Simulation summary

PBE+D3(BJ) run on CuAu-ordered GaAlN2 in P-4m2, +1.6% biaxial strain in the (001) plane finished: computed E_gap = 2.83 eV
r2SCAN run on Cs2AgYBr6 in Fm-3m finished: theoretical density = 4.386 g/cm^3, average nearest-neighbor distance ⟨d_NN⟩ = 3.029 Å, cell parameter a = 11.26 Å, mean bond length between the Y site and its 6 nearest neighbours = 2.783 Å
PET-OMAD-S (machine-learned potential) run on monoclinic Cd3HgS4 in Cm finished: bulk modulus B = 60 GPa
PBE run on ScInAlN3 in P3m1 finished: volume = 11.0 Å³/atom
PBEsol run on AlB2-type HfB2 in P6/mmm, [1-100]–[11-20] shear strain: +3% finished: bulk resistivity at room temperature = 4.9 μΩ·cm; vs experiment: unstrained HfB2 (P6/mmm): resistivity = 10 μΩ cm
PBEsol run on tetragonal CsLiF2 in P4/mmm finished: bulk modulus B = 31 GPa
WC run on ZnO in F-43m, at 5 GPa finished: average electron effective mass = 0.12 m_e; vs experiment: ZnO (wurtzite, P63mc) at ambient pressure: electron mass = 0.28 m_e (isotropic)
HSE06 run on alpha-AlF3 in R-3c finished: computed direct band gap = 10.21 eV; vs experiment: band gap = 11.0 eV (approximate value)
PET-MAD-S 1.6 (machine-learned potential) run on Pt2Si in I4/mmm (remark: doubtful; without LO-TO splitting) finished: highest-frequency Γ mode without LO–TO splitting = 323 cm^-1
Stillinger-Weber (force field) run on wurtzite ZnS in P63mc, (0001) biaxial strain, ε_∥ = +3%, ε_⊥ = 0 finished: elastic strain energy = 16.97 meV per atom, average in-plane normal stress (+ tensile, − compressive) = 4.548 GPa
PBEsol run on otavite (CdCO3), under an applied pressure of 3 GPa (remark: without LO-TO splitting) finished: highest-frequency Γ mode without LO–TO splitting = 1407 cm^-1; vs experiment: CdCO3 (R-3c) at ambient pressure: highest zone-centre phonon = 1393 cm⁻¹ (powder, Raman at ambient conditions)
PBEsol run on rock salt LiH finished: average electron effective mass = 0.27 m_e
r2SCAN run on epsilon-TiH2 in I4/mmm finished: bulk resistivity at room temperature = 22.6 μΩ·cm; vs experiment: TiH2 (Fm-3m): resistivity = 71 μΩ cm (polycrystal, 298 K, AC impedance at 10 Hz)
PBE+D3(BJ) run on zinc-blende BP in F-43m, +2.4% uniaxial strain along [001] finished: volume = 11.5 Å³/atom; vs experiment: unstrained BP (F-43m): volume = 11.77 Å³/atom (diffraction)
LDA run on GaBP2 in P3m1, +3.6% biaxial strain in the (0001) plane finished: m_h* (harmonic average over directions) = 0.307 m_e, elastic strain energy = 30.17 meV per atom, average in-plane normal stress (+ tensile, − compressive) = 8.205 GPa
PET-MAD-S 1.6 (machine-learned potential) run on cubic TiWIrAl in F-43m finished: enthalpy of formation = -0.36 eV atom⁻¹